Computed values

## β-K3AlF6
PBE+D3 results
enthalpy of formation: -3.2 eV atom⁻¹
experimental value: K3AlF6 (I41/a): formation enthalpy = -3.45 eV/atom (298 K, thermochemical tables)

## alpha-Sm in R-3m, no. 166
LDA results
vL: 3.03 km s⁻¹
transverse sound speed cT: 1.72 km s⁻¹
Debye temperature TD: 182 K
experimental value: longitudinal speed of sound = 2.875 km/s (293 K), transverse speed of sound = 1.618 km/s (293 K), Debye temperature = 169 K (low-temperature limit)

## Ca2Mg5Si8O22(OH)2 in C2/m, no. 12
r²SCANh results
enthalpy of formation: -3.0 eV atom⁻¹
experimental value: formation enthalpy = -12303 kJ/mol (tremolite, 298.15 K)

## IrSi3 in P6_3mc, no. 186
HSE06, corrected for spin-orbit coupling results
enthalpy of formation: 0.1 eV atom⁻¹

## orthorhombic EuF3
RPBE results
remark: it relaxed far from the starting structure
spin moment per Eu atom: 5.89 μB

## CrB-type YSi
r²SCAN+D4 results
lattice parameter along the a axis: 4.274 Å
lattice constant b: 10.531 Å
lattice constant c: 3.830 Å
experimental value: a = 4.25, c = 3.83 Å (on the paper's own axes)

## RbPSe6 in Pca2_1, no. 29
r²SCAN+D4 results
mean atomic volume: 30 Å^3/atom
experimental value: volume = 28.92 Å³/atom (293 K, diffraction)

## NaGe3P3 in Pmc2_1, no. 26
r2SCAN results
mean atomic volume: 23 Å^3/atom
experimental value: volume = 22.51 Å³/atom (93 K, diffraction)